DFT results

- fluorite-type PtGa2 [Fm-3m], +1% uniaxial strain along [001]: SevenNet-0 (machine-learned potential) atomic volume 18.0 Å3/atom [lab value: unstrained PtGa2 (Fm-3m): volume = 17.21 Å³/atom (diffraction)]
- Sn₅PbSi₄Ge₂ [P1]: r2SCAN atomic volume 27.9 Å3/atom
- Mo₂Si₃C₅ [R3m]: HSE06 atomic volume 11.1 Å3/atom
- BeZn₂CdSeTe₃ [Pm], at p = 2 GPa: HSE12 atomic volume 26.1 Å3/atom
- Li₂GeSe₃ [Imm2], (001) plane strained biaxially by +2%: PBEsol+D3 atomic volume 23.2 Å3/atom
- MgLa2SnO6 [R-3]: SOGGA atomic volume 12.7 Å3/atom
- LiYSeTe [P3m1]: r2SCAN atomic volume 28.4 Å3/atom
- Sn7S2Se2Te3 [R-3m]: PET-OMat-S (machine-learned potential) atomic volume 29.0 Å3/atom
- Cs2PoBrCl5 [I4mm]: r2SCAN atomic volume 34.5 Å3/atom
- ScTiFe₄ [F4̄3m]: optB88-vdW (remark: doubtful) atomic volume 13.2 Å3/atom
- IrCoCuAl [F-43m]: r2SCAN+rVV10 atomic volume 12.5 Å3/atom
- Hf₂WAg [P4/mmm]: r2SCAN atomic volume 19.1 Å3/atom
- YAgOS [R3̄m]: r2SCAN atomic volume 17.4 Å3/atom
- CsRbNaAlH6 [F-43m], +1% biaxial strain in the (001) plane: PET-MAD-S 1.6 (machine-learned potential) atomic volume 15.3 Å3/atom
- Na₂ScSbS₄ [P2/m]: r2SCAN+D3(BJ)-ATM atomic volume 21.1 Å3/atom
- MgAl₂GeN₄ [I4̄2m]: PBEsol atomic volume 11.1 Å3/atom
- ordered ReAs₁.₅P₂.₅ [P1]: PET-OMat-S (machine-learned potential) atomic volume 17.6 Å3/atom
- Ba₄RhAsBrCl [P2/m], uniaxially strained by +2% along [010]: PBEsol atomic volume 34.5 Å3/atom
- Pt₄Ag [C2/m]: PET-OMat-S (machine-learned potential) atomic volume 15.9 Å3/atom
- PdSn [P6₃/mmc]: HISS atomic volume 19.9 Å3/atom [lab value: PdSn (Pnma): volume = 18.74 Å³/atom (diffraction)]
- rock-salt CaO [Fm-3m]: PBEsol atomic volume 13.6 Å3/atom [lab value: volume = 13.97 Å³/atom (293 K, diffraction)]
- lead metavanadate (PbV₂O₆) [C2/m]: HSEsol atomic volume 15.5 Å3/atom
- tetragonal silver gallium sulfide: PBEsol atomic volume 20.9 Å3/atom [lab value: volume = 21.30 Å³/atom (diffraction)]
- LiNbOsPb [F4̄3m]: SCAN atomic volume 16.1 Å3/atom